DFT results

Q: What does DFT-HSE06 give for As1 Li2 S4 Tl1 (I-42m) (under biaxial strain of +0.5% in the (100) plane)?
A: The length of lattice vector c is 8.381 angstrom, the crystallographic density Dx is 3.816 g/cm³, the average nearest-neighbor distance is 2.386 angstrom, the minimum first-shell distance around Tl is 3.163 angstrom, the distance from thallium to the furthest atom in its first coordination sphere is 3.435 angstrom and the out-of-plane strain normal to (100) is -0.411 %.

Q: What does DFT-r2SCAN give for Mo10B4AsP (I422) (-2% uniaxial strain along [100])?
A: The length of lattice vector c is 11.27 angstrom, the crystallographic density Dx is 9.198 g/cm³, the average nearest-neighbor distance is 2.260 angstrom, the minimum first-shell distance around As is 2.574 angstrom, the distance from arsenic to the furthest atom in its first coordination sphere is 2.811 angstrom and the avg. transverse strain εT is 0.693 %.

Task: estimate the DFT-r2SCAN result for MoZn (I4/mmm) (-1% biaxial strain in the (100) plane).
Answer: length of lattice vector c 11.81 angstrom, crystallographic density Dx 9.142 g/cm³, average nearest-neighbor distance 2.628 angstrom, minimum first-shell distance around Zn 2.623 angstrom, distance from zinc to the furthest atom in its first coordination sphere 3.153 angstrom and out-of-plane strain normal to (100) 0.754 %

Task: estimate the DFT-r2SCAN result for Ru3 Ti5 (P4/mmm) (under biaxial strain of +2.4% in the (100) plane).
Answer: length of lattice vector c 12.98 angstrom, crystallographic density Dx 7.271 g/cm³, average nearest-neighbor distance 2.671 angstrom, minimum first-shell distance around Ru 2.666 angstrom, distance from ruthenium to the furthest atom in its first coordination sphere 2.686 angstrom and out-of-plane strain normal to (100) -1.156 %

Task: estimate the DFT-r2SCAN result for Au1 Ir3 Y4 (P4/mmm) (+3% axial strain in the [100] direction).
Answer: length of lattice vector c 14.12 angstrom, crystallographic density Dx 11.26 g/cm³, average nearest-neighbor distance 2.974 angstrom, minimum first-shell distance around Y 2.945 angstrom, distance from yttrium to the furthest atom in its first coordination sphere 3.499 angstrom and avg. transverse strain εT -1.248 %

Measurements on unstrained Pd2In3 (D5_13, P-3m1) find a = 4.52, c = 5.49 Å.
Q: What does DFT-r2SCAN give for Pd2In3 (P-3m1) (-1% biaxial strain in the (10-10) plane)?
A: The length of lattice vector c is 5.513 angstrom, the crystallographic density Dx is 9.323 g/cm³, the average nearest-neighbor distance is 2.735 angstrom, the minimum first-shell distance around Pd is 2.732 angstrom, the distance from palladium to the furthest atom in its first coordination sphere is 3.139 angstrom and the out-of-plane strain normal to (10-10) is 0.970 %.

Q: What does DFT-r2SCAN give for B2 Ba1 O6 Sc1 (R-3) (-2% axial strain in the [1-100] direction)?
A: The length of lattice vector c is 16.98 angstrom, the crystallographic density Dx is 3.816 g/cm³, the average nearest-neighbor distance is 1.584 angstrom, the minimum first-shell distance around Ba is 2.882 angstrom, the distance from barium to the furthest atom in its first coordination sphere is 3.396 angstrom and the avg. transverse strain εT is 0.761 %.

Q: What does DFT-PBEsol give for RbAmO2F2 (R-3m) (+0.75% biaxial strain in the (11-20) plane)?
A: The length of lattice vector c is 19.93 angstrom, the crystallographic density Dx is 6.418 g/cm³, the average nearest-neighbor distance is 2.208 angstrom, the minimum first-shell distance around Rb is 2.861 angstrom, the distance from rubidium to the furthest atom in its first coordination sphere is 3.080 angstrom and the out-of-plane strain normal to (11-20) is -0.619 %.

In experiments on unstrained PtCu (L1_1 (rhombohedral, ordered), R-3m), a = 2.7, c = 12.9 Å. In experiments on unstrained PtCu (hongshiite, R-3m), the density is 15.75 g/cm³.
Q: What does DFT-r2SCAN give for L1₁-ordered PtCu (under biaxial strain of -0.8% in the (10-10) plane)?
A: The length of lattice vector c is 12.70 angstrom, the crystallographic density Dx is 15.87 g/cm³, the average nearest-neighbor distance is 2.634 angstrom, the minimum first-shell distance around Pt is 2.634 angstrom, the distance from platinum to the furthest atom in its first coordination sphere is 2.727 angstrom and the out-of-plane strain normal to (10-10) is 0.725 %.

Task: estimate the DFT-r2SCAN result for Mo1 O6 Ta1 Ti1 (P-31c) (-1.5% axial strain in the [11-20] direction).
Answer: length of lattice vector c 8.960 angstrom, crystallographic density Dx 6.915 g/cm³, average nearest-neighbor distance 1.985 angstrom, minimum first-shell distance around Ta 1.981 angstrom, distance from tantalum to the furthest atom in its first coordination sphere 1.991 angstrom and avg. transverse strain εT 0.563 %

Measurements on unstrained KSnAs (P63mc) find a = 4.102, c = 12.816 Å (diffraction).
Q: What does DFT-r2SCAN give for KSnAs (P63mc) (+1% biaxial strain in the (10-10) plane)?
A: The length of lattice vector c is 12.94 angstrom, the crystallographic density Dx is 4.009 g/cm³, the average nearest-neighbor distance is 2.924 angstrom, the minimum first-shell distance around Sn is 2.725 angstrom, the distance from tin to the furthest atom in its first coordination sphere is 2.739 angstrom and the out-of-plane strain normal to (10-10) is -0.544 %.

As measured, Pt2 Si3 (P63/mmc) has a = 3.841, c = 11.924 Å (film, X-ray diffraction).
Q: What does DFT-r2SCAN give for Pt2 Si3 (P63/mmc) (under biaxial strain of +2% in the (10-10) plane)?
A: The length of lattice vector c is 12.26 angstrom, the crystallographic density Dx is 9.727 g/cm³, the average nearest-neighbor distance is 2.471 angstrom, the minimum first-shell distance around Pt is 2.428 angstrom, the distance from platinum to the furthest atom in its first coordination sphere is 2.765 angstrom and the out-of-plane strain normal to (10-10) is -2.139 %.

Q: What does DFT-r2SCAN give for Ca3Ag2Ga (P4/mmm) (-2% biaxial strain in the (100) plane)?
A: The length of lattice vector c is 11.14 angstrom, the crystallographic density Dx is 4.640 g/cm³, the average nearest-neighbor distance is 3.153 angstrom, the minimum first-shell distance around Ag is 3.158 angstrom, the distance from silver to the furthest atom in its first coordination sphere is 3.170 angstrom and the out-of-plane strain normal to (100) is 1.751 %.

In experiments on CO2 (cubic, Pa-3), the density is 1.56 g/cm³ (194 K).
Task: estimate the HSE06+D3 result for carbon dioxide (P42/mnm) (initial structure: P42/mnm).
Answer: length of lattice vector c 4.818 angstrom, crystallographic density Dx 1.613 g/cm³, average nearest-neighbor distance 1.162 angstrom and shortest interatomic distance involving C 1.162 angstrom

As measured, CaSiF6 (R-3) has a = 5.35, c = 13.583 Å (laboratory powder X-ray diffraction).
Q: What does DFT-HSE06 give for calcium hexafluorosilicate (R-3)?
A: The length of lattice vector c is 13.69 angstrom, the average nearest-neighbor distance is 1.763 angstrom, the minimum first-shell distance around F is 1.692 angstrom and the distance from fluorine to the furthest atom in its first coordination sphere is 1.692 angstrom.

Q: What does DFT-r2SCAN give for Ba3 Ir4 Sr1 Ta4 (I4mm) (remark: doubtful)?
A: The length of lattice vector c is 15.92 angstrom.